| compound | symmetry | method | result | lab value |
|---|---|---|---|---|
| Rb2GdInO4 | P-3m1 | r2SCAN meta-GGA | electron density of states mass 0.55 m_e; effective density of conduction states at 300 K 1e+19 per cm³; distance to the next conduction band of its spin 1.70 eV; hole mass 2.5 m_e; hole density of states mass 4.1 m_e; effective density of valence states at 300 K 2.1e+20 per cm³ | - |
| CeNiAsO | #129 | HSE06 hybrid DFT | calculated band gap 0.0 eV | band gap 0 eV (a metal, no gap) |
| ZrMoP (zirconium molybdenum phosphide) | #62 | r2SCAN meta-GGA | interband ε2 (0.5 eV) 82; interband ε2 (0.75 eV) 57; interband ε2 (1 eV) 40; interband ε2 (1.25 eV) 27; interband ε2 (1.5 eV) 20; interband ε2 (2 eV) 18 | - |
| Rb3UTe4 | P2/c | r2SCAN+rVV10 | sizes of spin moments (with spin-orbit coupling, U) 1.52 μB | - |